{"compound": "rock-salt lithium iodide", "system": "uniaxial strain ∥ [001]: -2%", "method": "PBE+SOC", "cell volume per atom [A^3/atom]": 27.1, "experiment": "unstrained LiI (Fm-3m): volume = 27.00 Å³/atom (diffraction)"}
{"compound": "wurtzite zinc sulfide", "system": "at a pressure of 2.5 GPa", "method": "Stillinger-Weber (force field)", "cell volume per atom [A^3/atom]": 19.2, "experiment": "ZnS (P63mc) at ambient pressure: volume = 19.81 Å³/atom (diffraction)"}
{"compound": "Mg3ZnO4", "space_group": "P4/mmm", "system": "-1.6% biaxial strain in the (001) plane", "method": "rigid-ion Morse (force field)", "elastic strain energy [meV atom⁻¹]": 5.318, "average in-plane normal stress (+ tensile, − compressive) [GPa]": -5.912}
{"compound": "HfTaC2", "space_group": "P4/mmm", "system": "SL with (m, n) = (1, 1)", "method": "GGA-PBE", "density of states within about 0.4 eV of the Fermi energy [states/eV per atom]": 0.260}
{"compound": "molybdenum", "method": "GGA-PBEsol", "cell volume per atom [A^3/atom]": 15.3, "experiment": "volume = 15.59 Å³/atom (diffraction)"}
{"compound": "rutile tin dioxide", "method": "SCAN", "cell volume per atom [A^3/atom]": 12.1, "experiment": "volume = 11.91 Å³/atom (diffraction)"}
{"compound": "gallium phosphide", "method": "GGA-PBEsol", "Poisson's ratio (Voigt–Reuss–Hill average)": 0.242, "v_L (polycrystal) [km/s]": 6.122, "polycrystalline transverse sound velocity [km/s]": 3.573, "Debye temperature (elastic) [K]": 434.1, "experiment": "Poisson's ratio = 0.31 (single crystal), longitudinal speed of sound = 6.32 km/s (298 K), transverse speed of sound = 3.75 km/s, Debye temperature = 450 K (zincblende)"}
{"compound": "zinc-blende GaAs", "space_group": "F-43m", "system": "-1.5% biaxial strain in the (111) plane", "method": "GGA-PBEsol", "cell parameter a [Å]": 5.648, "ρ [g/cc]": 5.335, "mean NN distance [Å]": 2.441, "minimum first-shell distance around Ga [Å]": 2.441, "longest Ga bond length in the first coordination shell [Å]": 2.461, "strain perpendicular to the (111) plane [%]": 0.767, "experiment": "unstrained GaAs (F-43m): density = 5.32 g/cm³ (semi-insulating); unstrained GaAs (sphalerite, F-43m): a = 5.653 Å (298 K)"}